{"formula": "BeCdSeTe", "sg": "P3m1", "xc": "PBE0@PBE", "calculated smallest direct gap [eV]": 2.811}
{"formula": "A-type Y2O3", "sg": "P-3m1", "case": "+2% biaxial strain in the (10-10) plane, other dimensions held", "xc": "GGA-PBEsol", "lowest optical phonon at the zone centre (negative if imaginary) [cm⁻¹]": 131.7}
{"formula": "Al6PAs5", "sg": "Pm", "case": "-4.5% biaxial strain in the (001) plane", "xc": "LDA", "hole mass (harmonic mean over directions) [m_e]": 0.263}
{"formula": "SrSi2", "sg": "P4132", "case": "-4.5% biaxial strain in the (111) plane", "xc": "PET-OMat-S (machine-learned potential)", "lowest optical phonon at the zone centre (negative if imaginary) [cm⁻¹]": 76.61}
{"formula": "tantalum hafnium zirconium antimonide (Ta3Hf2ZrSb2)", "sg": "Pm, no. 6", "xc": "SevenNet-0 (machine-learned potential)", "remark": "without LO-TO splitting", "highest zone-center phonon [cm-1]": 212}
{"formula": "HfTiN2", "sg": "P-6m2", "xc": "revPBE", "remark": "doubtful", "mean Fermi velocity [10⁵ m/s]": 3.994}
{"formula": "hafnium molybdenum nitride (HfMoN2)", "sg": "P3m1, no. 156", "xc": "LDA", "density of states within about 0.4 eV of the Fermi level [states/eV per atom]": 0.363}
{"formula": "MoWS3Te", "sg": "P3m1, no. 156", "case": "+3% biaxial strain parallel to (0001)", "xc": "PBE+D3(BJ)", "volume [Å³/atom]": 19.7}
{"formula": "Ba2FeTaO6 (barium iron tantalate)", "sg": "P4/mmm, no. 123", "case": "ε_[110] = -1.5%, uniaxial", "xc": "GGA-PBEsol", "remark": "not the ground state", "magnetic moment [μB/atom]": 0.38}
{"formula": "CrVO4-type ferric orthophosphate", "measured": "a = 5.231, b = 7.774, c = 6.333 Å (neutron powder diffraction, on the paper's own axes), density = 3.84 g/cm³ (FePO4-II (high-pressure phase))", "xc": "GGA-PBE", "lattice constant a [Å]": 5.307, "lattice constant b [Å]": 7.921, "lattice constant c [Å]": 6.452, "density [g/cm³]": 3.694, "mean distance to the nearest neighbour [Å]": 1.610}
{"formula": "ordered SnS0.5Se0.5", "sg": "R-3m, no. 166", "case": "at the lattice parameters of Pb2SSe", "xc": "GGA-PBEsol", "shear modulus (Hill average) [GPa]": 28.26, "Young's modulus (Hill average) [GPa]": 68.95, "elastic constant C11 [GPa]": 76.59, "elastic constant C12 [GPa]": 19.41, "elastic constant C13 [GPa]": 27.49, "elastic constant C33 [GPa]": 67.27}
{"formula": "PbAl2HfO6", "sg": "P4/mmm", "xc": "HSE06@PBE", "calculated smallest direct gap [eV]": 4.121}